DFT results

According to vdW-DF2, tetragonal barium tungstate has a unit cell dimension a of 5.748 Å and a c of 13.048 Å. Measurements on it find a = 5.614, c = 12.715 Å (tetragonal). At the HSE06 level, rock-salt NaBr (space group Fm-3m) (on the r2SCAN+rVV10 structure) shows a calculated E_g^dir of 5.50 eV. Measurements on NaBr (Fm-3m) find a band gap of 7.1 eV. According to revPBE, CABB double perovskite has an effective isotropic shear modulus μ of 4.46 GPa, a polycrystalline elastic modulus E of 12.2 GPa, an isotropic Poisson's ratio of 0.366, an elastic modulus C11 of 18.8 GPa, an elastic modulus C12 of 13.3 GPa and an elastic modulus C13 of 13.3 GPa. In the lab, Cs2AgBiBr6 (Fm-3m) shows a Young's modulus of 22.6 GPa, a C11 of 40.2 GPa (single crystal, 293 K, Brillouin light scattering) and a C12 of 17.63 GPa (single crystal, inelastic X-ray scattering). At the LAK level, orthorhombic Ga2SnGeS6 (space group Fdd2) shows a unit cell dimension a of 7.338 Å, a lattice constant b of 46.633 Å and a c of 11.836 Å. In the lab, it shows a = 7.229, b = 45.366, c = 11.607 Å (298 K, diffraction, on the paper's own axes). According to BLYP, monoclinic LiNb3O8 (lithium triniobate) (space group P21/c) has a static k value of 40.1. When LiNb3O8 (P21/c) is measured, the static permittivity is 34. According to PBEsol, B2 TiCo (space group Pm-3m) has a net magnetic moment μ of 0.36 Bohr magnetons per atom. At the HSE06 level, zircon-type ZrSiO4 shows a bulk modulus B_0 of 228 GPa. Experiment gives it a bulk modulus of 225 GPa (zircon). At the PBE+D3 level, 6H-Ba3ZnSb2O9 shows an E_form of -2.15 eV atom⁻¹.